{"formula": "SnInAu", "sg": "P4/nmm, No. 129", "xc": "MS0", "density of states within about 0.2 eV of the Fermi energy [states/eV per atom]": 0.333}
{"formula": "Mg2CdZnO4", "sg": "P4mm", "case": "-3% biaxial strain in the (001) plane", "xc": "HLE17", "calculated lowest direct bandgap [eV]": 2.107}
{"formula": "ordered AlP0.5As0.5", "sg": "R-3m, No. 166", "xc": "r2SCAN", "density of states within about 0.2 eV of the Fermi energy [states/eV per atom]": 0.277}
{"formula": "Ni3NbSi4", "sg": "R3, No. 146", "xc": "MACE-MPA-0 (machine-learned potential)", "remark": "without LO-TO splitting", "maximum zone-center phonon frequency (no LO-TO splitting) [cm-1]": 385}
{"formula": "zircon-type ScVO4", "sg": "I41/amd", "xc": "PBEsol", "heat of formation [eV/atom]": -3.0}
{"formula": "Al5As2P3", "sg": "R3m", "case": "-0.75% biaxial strain in the (0001) plane", "xc": "r2SCAN", "V/N [Å^3/atom]": 21}
{"formula": "ZrTiSnS6", "sg": "P3m1", "case": "on the lattice of ZrTiSnSe6", "xc": "r2SCAN+D3(BJ)", "average nearest-neighbor distance ⟨dNN⟩ [Å]": 2.558, "average distance from the S site to its 3 nearest neighbors [Å]": 2.558}
{"formula": "Sn2AgMgSr", "sg": "I-4m2, No. 119", "case": "-1.5% uniaxial strain along [001]", "xc": "HSE03", "calculated band gap [eV]": 0.0}
{"formula": "CrRbF6", "sg": "R-3, No. 148", "xc": "r2SCAN+SOC", "maximum local spin moment [μB]": 1.018, "maximum magnitude of the site-projected orbital moment [μB]": 0.004}
{"formula": "HgMnCl2", "sg": "C2/m, No. 12", "case": "+1.6% biaxial strain in the (010) plane", "xc": "TASK", "maximum local spin moment [μB]": 4.605}
{"formula": "Sc3NiGa3Si2", "sg": "P-62m", "xc": "PET-OMat-S (machine-learned potential)", "elastic modulus C44 [GPa]": 76.13, "ν_VRH": 0.257, "vL (polycrystal) [km s⁻¹]": 5.767, "shear sound speed (polycrystalline) [km s⁻¹]": 3.297, "Debye temperature from elastic constants [K]": 427.7}
{"formula": "CSi3", "sg": "Pmmn, No. 59", "xc": "r2SCAN", "V/N [Å^3/atom]": 15}
{"formula": "Ca4P2ClI", "sg": "R-3m, No. 166", "xc": "PBEsol", "elastic modulus C13 [GPa]": 21.13, "elastic modulus C33 [GPa]": 55.71, "elastic modulus C44 [GPa]": 20.75, "ν_VRH": 0.245, "vL (polycrystal) [km s⁻¹]": 4.773, "shear sound speed (polycrystalline) [km s⁻¹]": 2.772}
{"formula": "Ru3W", "sg": "Cmmm, No. 65", "case": "on the lattice of WMo3", "xc": "HSE06", "wavenumber of the lowest-lying optical phonon at the Brillouin zone centre (negative if imaginary) [cm-1]": -228.4}
{"formula": "Si3GeSn2", "sg": "I-4m2, No. 119", "xc": "LDA", "Debye temperature from elastic constants [K]": 360.5}
{"formula": "Ga3In2As4Sb", "sg": "R3m, No. 160", "case": "-2% biaxial strain in the (0001) plane", "xc": "SG4", "V/N [Å^3/atom]": 25}
{"formula": "Lu2Ti2O7", "sg": "C2/m", "xc": "PBEsol+DMFT", "largest persistent d-electron local moment in the paramagnet [μB]": 0.000, "instantaneous d-shell moment (maximum over sites) [μB]": 1.195}
{"formula": "Ga (elemental gallium)", "sg": "Cmcm, No. 63", "xc": "PBEsol", "length of lattice vector a [Å]": 2.750, "c-axis lattice parameter [Å]": 3.326, "ρ_calc [g cm⁻³]": 6.369, "average nearest-neighbor distance ⟨dNN⟩ [Å]": 2.699, "shortest bond length from Ga to its first coordination sphere [Å]": 2.699, "longest center-to-vertex distance in the Ga coordination polyhedron [Å]": 2.842, "experimental value": "a = 2.9, b = 8.13, c = 3.17 Å (257 K, diffraction, on the paper's own axes); Ga (complex, Cmce): density = 5.91 g/cm³ (298 K)"}
{"formula": "Bi2Se3", "sg": "P-3m1", "xc": "MACE-MPA-0+D3(BJ) (machine-learned potential)", "heat of formation [eV/atom]": -0.4, "experimental value": "Bi2Se3 (R-3m): formation enthalpy = -33.45 kcal/mol, or -0.2901 eV/atom (298 K, thermochemical measurement)"}
{"formula": "KSbO2", "sg": "C2/c", "xc": "DSH", "calculated band gap [eV]": 4.1}
{"formula": "Mg2CdS2O", "sg": "Cm, No. 8", "xc": "r2SCAN", "heat of formation [eV/atom]": -1.6}
{"formula": "Al6Ga2Co", "sg": "P-62m, No. 189", "xc": "WC", "density of states within about 0.2 eV of the Fermi energy [states/eV per atom]": 0.265}
{"formula": "In2SnGeN4", "sg": "I-42m, No. 121", "xc": "PBEsol", "density of states within about 0.2 eV of the Fermi energy [states/eV per atom]": 0.127}
{"formula": "Zr3LaN4", "sg": "Pm-3m, No. 221", "xc": "HSE06", "density of states within about 0.2 eV of the Fermi energy [states/eV per atom]": 0.240}
{"formula": "TiV2SiC4", "sg": "P3m1, No. 156", "case": "+1.5% uniaxial strain along [0001]", "xc": "r2SCAN", "length of lattice vector a [Å]": 3.165, "c-axis lattice parameter [Å]": 10.69, "ρ_calc [g cm⁻³]": 4.045, "average nearest-neighbor distance ⟨dNN⟩ [Å]": 1.917, "shortest bond length from V to its first coordination sphere [Å]": 1.861, "longest center-to-vertex distance in the V coordination polyhedron [Å]": 2.054}
{"formula": "gamma-TiCu", "sg": "P4/nmm", "xc": "HISS", "wavenumber of the lowest-lying optical phonon at the Brillouin zone centre (negative if imaginary) [cm-1]": 190.3}
{"formula": "GaIn2PSb2", "sg": "P3m1, No. 156", "xc": "PET-OMat-S (machine-learned potential)", "wavenumber of the lowest-lying optical phonon at the Brillouin zone centre (negative if imaginary) [cm-1]": 30.76, "Tr(κL)/3 at room temperature [W m⁻¹ K⁻¹]": 8.904, "lattice thermal conductivity perpendicular to the c axis at room temperature [W m⁻¹ K⁻¹]": 9.014, "phonon thermal conductivity along the c-axis at room temperature [W m⁻¹ K⁻¹]": 8.685, "isotopically pure lattice thermal conductivity κ_pure at room temperature, averaged over x, y and z [W m⁻¹ K⁻¹]": 8.975}
{"formula": "RhPt2Sn", "sg": "P4/mmm", "case": "+2.4% uniaxial strain along [110], other dimensions held", "xc": "r2SCAN-L", "calculated band gap [eV]": 0.0}
{"formula": "GeBi2Te4", "sg": "R-3m", "xc": "rVV10", "V/N [Å^3/atom]": 34, "experimental value": "volume = 29.61 Å³/atom (diffraction)"}
{"formula": "RbLi2SbBr6", "sg": "R-3", "case": "-0.8% biaxial strain in the (0001) plane", "xc": "HSE06", "V/N [Å^3/atom]": 35}
{"formula": "Ga4CuPd", "sg": "P4/mmm, No. 123", "xc": "rev-vdW-DF2", "density of states within about 0.2 eV of the Fermi energy [states/eV per atom]": 0.314}
{"formula": "Ta3Ga3B", "sg": "Imm2", "xc": "r2SCAN", "calculated band gap [eV]": 0.0}